Compound & Space group & System & Method & Remark & Result & experiment \\
\hline
La2ScAlO6 & P4/mmm & at 2 GPa & r²SCAN & - & dilatation ΔV/V -1.036 % & - \\
cubic Fe (elemental iron) & Fm$\bar{3}$m & - & GGA-PBEsol & doubtful & theoretical density 9.423 g/cc; mean nearest-neighbor separation 2.405 Å; cell parameter a 3.402 Å; average Fe-site bond length (12 nearest neighbors) 2.405 Å & Fe (Fm-3m): a = 3.577 Å (nanostructure); Fe (Im-3m): density 7800 kg/m³ (purified) \\